Calculated properties

According to r2SCAN+rVV10 with independent particles and HSE06's gap, at long wavelengths, rhombohedral FeF3 (R-3c) (gap: HSE06, wavelength: 589, thickness: 500) has a static refractive index in the independent-particle approximation of 1.63 and a Δn(ω→0) in the IPA of 0.019. In experiments on it, the refractive index is 1.54 (rhombohedral, single crystal, at 525 nm).
According to r2SCAN+rVV10, triclinic SrCaAl2Si2N6 (010) (No. 1) has a surface energy γ of 1.7 J/m².
According to DFT-PBEsol, cubic Y6Al2N (No. 225) has a logarithmic average phonon frequency ω_log of 18.5 meV, a defect-free London length λ_L of 91 nm, a clean-limit coherence length of 991 nm and a twice the first moment of the Eliashberg function α²F(ω) of 273 meV².
At the an optimally tuned hybrid (PBE-based) level, Hf3ZrO8 (P1) shows a short-range HFX fraction α_SR (tuned) of 26.0 % and a position variance ⟨r²⟩ − ⟨r⟩² of the tuning Wannier function of 1.07 Å².
At the DFT-PBEsol level, hexagonal LaMgGa (0001) (No. 189) shows a surface energy γ of 1.2 J/m².
At the r2SCAN+rVV10 level, triclinic As16S17 (102) (No. 1) (remark: perhaps lowered by a distortion) shows a surface energy γ of 0.2 J/m².
At the DFT (r2SCAN) level, cubic LaYPd4 (No. 216) shows a compression modulus of 122 GPa.
According to DFT (r2SCAN), orthorhombic Cs3Tl(SO4)2 (No. 31) has a cell volume per atom of 20 Å^3/atom.
At the hybrid DFT (HSE06) level, tetragonal Mo2O5 (No. 82) shows a cell volume per atom of 13 Å^3/atom.
At the DFT (r2SCAN) level, tetragonal Nb5Si3 (No. 140) shows a cell volume per atom of 16 Å^3/atom. In experiments on it, the volume is 15.91 Å³/atom (diffraction).
According to r2SCAN, with independent particles, orthorhombic SrZn (No. 63) has a film extinction coefficient at 193 nm of 1.22, a Re(ñ) of the film at 193 nm of 0.99 and an absorber thickness for OD = 3 at λ = 193 nm of 92 nm.
According to r2SCAN+rVV10 with independent particles and HSE06's gap, at 589 nm, hexagonal InAlSe3 (No. 169) has a birefringence Δn at 589 nm for a photon energy below the direct gap of 0.029 and a n at 589 nm (for ħω < direct E_g) of 2.71.